Q: What does r²SCAN give for Th(PO4)F (#14)?
A: The volume is 13.2 Å³/atom.

Q: What does PBE give for Gd2NCl3 (#15)?
A: The volume is 23.0 Å³/atom.

In experiments on NbBr4 (C2/m), the volume is 28.93 Å³/atom (298 K, diffraction).
Task: estimate the r2SCAN+rVV10 result for NbBr4 (Cmce).
Answer: volume 28.4 Å³/atom

Task: estimate the r2SCAN+D4 result for WTe2 (R3m).
Answer: volume 26.1 Å³/atom

Task: estimate the r²SCAN result for YCoB2 (#62).
Answer: volume 11.5 Å³/atom

Q: What does r²SCAN give for Ti4VOs2Cu (P4/mmm) (no spin)?
A: The volume is 14.6 Å³/atom.

Task: estimate the r²SCAN result for MnPtGe (#62) (non-spin-polarized).
Answer: volume 13.5 Å³/atom

Q: What does r²SCAN give for CaCdS2 (#123)?
A: The volume is 21.7 Å³/atom.